Within PBEsol+D3(BJ), Al2Ga2SnSb2Te [C2] is found to have a cell volume per atom of 28.4 Å³/atom.

CdMgSSe [Pmm2, orthorhombic] (at p = 1 GPa) was studied in AM05, where its cell volume per atom equals 25.1 Å³/atom.

Within HISS, SbRh3 [Pm-3m, cubic] (under biaxial strain of -2.4% in the (001) plane) is found to have a cell volume per atom of 14.3 Å³/atom.

BaO3 [Aea2] (at 10 GPa) was studied in DFT-HSE06, where its cell volume per atom equals 14.6 Å³/atom.

BeCa3N2O [P4/mmm, tetragonal] was studied in DFT-r2SCAN, where its cell volume per atom equals 14.2 Å³/atom.

Within DFT-HSE06, intermetallic AgNiIn2Bi2 [F222, orthorhombic] is found to have a cell volume per atom of 22.6 Å³/atom.

FeK2GeTe4 [I-42m, tetragonal] was studied in DFT-PBEsol, where its cell volume per atom equals 31.0 Å³/atom.

Mg2Ti2Zr [I4/mmm] was studied in DFT-PBEsol, where its cell volume per atom equals 19.8 Å³/atom.

zinc blende InN (under biaxial strain of +2.4% in the (001) plane) was studied in vdW-DF3-opt1, where its cell volume per atom equals 15.8 Å³/atom. When unstrained InN (P63mc) is measured, the volume is 15.39 Å³/atom (diffraction).

MgAg2GeS2Se2 [Fmm2, orthorhombic] was studied in AM05, where its cell volume per atom equals 23.7 Å³/atom.

Within DFT-PBEsol, RbNaZn2Sb2 (rubidium sodium zinc antimonide) [P-3m1, trigonal] is found to have a cell volume per atom of 28.4 Å³/atom.

Within DFT-r2SCAN, Cd2SeTe [Pmn2_1, orthorhombic] is found to have a cell volume per atom of 31.9 Å³/atom.